| crystal | space group | system | theory | remark | result | experiment |
|---|---|---|---|---|---|---|
| HfZrPt2AlBi | I-4 | -2% uniaxial strain along [001] | GGA-PBEsol | - | mean atomic volume 20.7 Å³ per atom | - |
| HfMnCu2S4 | I-42m, no. 121 | under biaxial strain of +1% in the (010) plane | HSE06 hybrid DFT | - | mh* (harmonic average over directions) 1.380 m_0; largest single-site spin moment (m_max) 4.461 μ_B; energy relative to the unstrained structure 1.302 meV/atom; average in-plane stress (tensile positive) 1.003 GPa | - |
| CdSe | Fm-3m | +1.5% uniaxial strain along [001], other dimensions held | HSE06 hybrid DFT | doubtful | computed band-gap energy 0.32 eV | unstrained CdSe (hexagonal, P63mc): band gap = 1.75 eV |
| PtPbO3 | Cmcm, no. 63 | - | MACE-MPA-0+D3(BJ) (machine-learned potential) | - | lowest zone-centre optic mode frequency (negative when imaginary) 48.37 cm-1 | - |
| Co3TaSi5 | I-4m2, no. 119 | - | SCAN+rVV10 | - | mean atomic volume 13.2 Å³ per atom | - |
| C8H26Al2N4 | P-1, no. 2 | +2% equibiaxial strain in (001), other strain components zero | r²SCANh | - | computed band-gap energy 4.84 eV | - |
| NiAs-type aluminum arsenide | P63/mmc, no. 194 | - | GGA-PBEsol | - | mean atomic volume 18.1 Å³ per atom | AlAs (F-43m): volume = 22.67 Å³/atom (diffraction) |
| VNbN | P4/nmm, no. 129 | - | r2SCAN meta-GGA | - | average DOS within approximately ±0.2 eV of the Fermi level 0.437 states/eV per atom; arithmetic mean of the Voigt and Reuss shear moduli 154.5 GPa; VRH Young's modulus 391.1 GPa; elastic constant C12 193.5 GPa; elastic constant C13 165.5 GPa; elastic constant C33 453.8 GPa | - |
| C13H10N4O5 | C2, no. 5 | at p = 0.5 GPa | HSE06+D3(BJ) | - | computed band-gap energy 2.83 eV | - |
| YbTaO4 | I41/amd | - | HLE17 | - | CBM effective mass 1.14 m_0 | - |
| InScS3 | P2/m, no. 10 | - | HSE06 hybrid DFT | - | computed band-gap energy 1.72 eV | - |
| C7H4BrNO | P21 | at 1 GPa | evGW0@r²SCAN | - | computed band-gap energy 5.21 eV | - |
| PdAl2 | Fm-3m | at 16 GPa | HISS+SOC | - | computed band-gap energy 0.00 eV | - |
| C2BiO3 | C2/m, no. 12 | - | r²SCAN+rVV10 | - | mh* (harmonic average over directions) 0.663 m_0 | - |
| ZnPt5Fe2 | I4/mmm, no. 139 | FM ordering | WC | - | average DOS within approximately ±0.4 eV of the Fermi level 0.784 states/eV per atom; spin polarization around the Fermi energy -10.70 %; largest single-site spin moment (m_max) 2.939 μ_B | - |
| Pt3CoFe2 | Cmmm, no. 65 | at p = 5 GPa | EAM (force field) | - | mean atomic volume 12.6 Å³ per atom | - |